DFT results

Calculations on ordered MgSe0.5S1.5 in Pm with HSE06 yield an average electron effective mass of 0.31 m_0. With PBEsol, we obtain for Rb2K2SrCa3Sb4 in Fmm2 a V/N of 40.0 Å³/atom. Calculations on TiV in Imma with HSE06 yield a theoretical bandgap of 0.00 eV. Calculations on K2PdO2 in Cmc21 with r²SCAN yield a lowest q = 0 optical phonon frequency ν_opt (minus sign if imaginary) of 24.44 1/cm. With WC, we obtain for hexagonal diamond Sn ((0001)-plane biaxial strain: -0.5%) a V/N of 35.2 Å³/atom. Experiment gives unstrained Sn (I41/amd) a volume of 27.06 Å³/atom (298 K, diffraction). With optB88-vdW, we obtain for Ti5MoC3N3 in P3m1 (remark: doubtful: it includes the strain energy of another functional's geometry) a ΔH_f of -1.33 eV per atom. With MACE-MPA-0 (machine-learned potential), we obtain for Mg6PtIn2 in P-62m a V/N of 21.8 Å³/atom. With PBEsol, we obtain for Ge2Sn2Si3C in Amm2 a bulk modulus K of 77 GPa. Calculations on TaAu in P4/nmm (uniaxial [100] strain of -1.2%) with r²SCAN yield a density of states within about 0.2 eV of the Fermi energy of 0.718 states/eV per atom, a mean Fermi velocity ⟨v_F⟩ of 5.391 10⁵ m/s and a σ (uniaxial, tension positive) of -2.886 GPa. Calculations on InPSSe3 in P1 with r²SCAN yield a ΔH_f of -0.40 eV per atom. With r2SCAN+D3(BJ), we obtain for SnReS3Se in P3m1 a density of states within about 0.2 eV of the Fermi energy of 0.370 states/eV per atom. Calculations on SrMnCoP2 in I-4m2 with PET-OMat-S (machine-learned potential) yield a ΔH_f of -0.86 eV per atom. With r²SCAN, we obtain for Bi2GaO4F in C2/m a theoretical bandgap of 2.74 eV. Calculations on Pt4P3N5 in R3 with PBEsol yield a bulk modulus K of 228 GPa. Calculations on LaCuPdAu in Pmmm with r²SCAN yield a ΔH_f of -0.33 eV per atom. Calculations on D022 VPd3 in I4/mmm (+2% (001) biaxial strain, out-of-plane dimension fixed) with r²SCAN yield a lowest q = 0 optical phonon frequency ν_opt (minus sign if imaginary) of 131.6 1/cm. With r2SCANh+SOC, we obtain for LiSeSbS in Pm a V/N of 23.6 Å³/atom. With HSE06, we obtain for Hf2As in I4/mmm (remark: doubtful: it includes the strain energy of another functional's geometry) a ΔH_f of -0.64 eV per atom. Calculations on SrAu2Al2 in I4/mmm with rev-vdW-DF2 yield a theoretical bandgap of 0.00 eV. With PBEsol, we obtain for Pb3Si2C3 in Fmm2 a density of states within about 0.2 eV of the Fermi energy of 0.533 states/eV per atom. Calculations on AgCu2SbS4 in I-42m with LDA yield a ΔH_f of -0.28 eV per atom. With r²SCAN, we obtain for Rb2InBiI6 in R3 (at 4 GPa) a theoretical lowest direct band-gap energy E_dir of 1.404 eV. With r2SCAN+rVV10, we obtain for Cd2Zn2SeTe3 in P3m1 a ΔH_f of -0.52 eV per atom. Calculations on PdAuZn in Cm with PET-OMat-S (machine-learned potential) (remark: without LO-TO splitting) yield a highest optical phonon frequency at Γ of 180 1/cm. Calculations on InGa2AlAs4 in Amm2 (uniaxial [100] strain of -3%) with HSE06 (remark: without LO-TO splitting) yield a highest optical phonon frequency at Γ of 363 1/cm. With SG4, we obtain for Ge2BiSbTe5 in Cm a ΔH_f of -0.09 eV per atom. Calculations on ZrS in P4/nmm with optB88-vdW yield a density of states within about 0.2 eV of the Fermi energy of 0.709 states/eV per atom. Calculations on Sn5PbSi4Ge2 in P1 with SCAN (remark: doubtful: it includes the strain energy of another functional's geometry) yield a ΔH_f of 0.16 eV per atom. Calculations on Pb2Ti3O8 in C2/m with PBEsol yield a ΔH_f of -2.54 eV per atom. Calculations on NbS2IBr in P-1 (on the lattice of NbSe2IBr) with rVV10 yield a theoretical bandgap of 1.24 eV. Calculations on ordered In0.5Ga0.5N in R-3m (with the lattice vectors of ScGaN2) with PBEsol yield a theoretical bandgap of 0.78 eV. Experimentally, In0.5Ga0.5N (alloy, wurtzite, P63mc) has a band gap of 1.75 eV (film, 295 K, optical absorption). Calculations on Si2GeSn in P3m1 (-3% biaxial strain in the (10-10) plane) with PBEsol yield a c of 6.542 Å, a crystal density of 4.479 g/cm³, a mean nearest-neighbor separation of 2.412 Å, a d_min(Ge–first shell) of 2.358 Å, a longest Ge bond length in the first coordination shell of 2.539 Å and a perpendicular strain ε_⊥ along the (10-10) normal of 2.068 %.